Computed values

compound; space group; theory; average volume per atom [Å3/atom]; experimental value
KSrBi2; P4/mmm; r2SCAN; 38.4; -
Y3MgIn2; Cmmm; r²SCAN+rVV10; 26.3; -
BaGe(PO4)2; P-3; r²SCAN+rVV10; 12.4; BaGe(PO4)2 (C2/m): volume 12.95 Å³/atom (293 K, diffraction)
Ti5Te; C2/m, monoclinic; PBEsol; 17.2; -